Simulation summary

Mg3CdTe4 (Pmn2_1) was studied in HSE06 hybrid DFT, where its calculated least direct gap equals 2.83 eV, its density equals 4.22 g/cm³ and its energy above competing phases equals 2 meV/atom. Experimentally, Mg3CdTe4 (alloy, F-43m) has a band gap of 2.8 eV (film).